Simulation summary

zircon-type lutetium vanadate(110) slab, 10.0 Å thick layer; HSE; theoretical energy band gap: 4.24 eV; vs measured: bulk LuVO4 (I41/amd): band gap 3.87 eV (luminescence excitation spectra)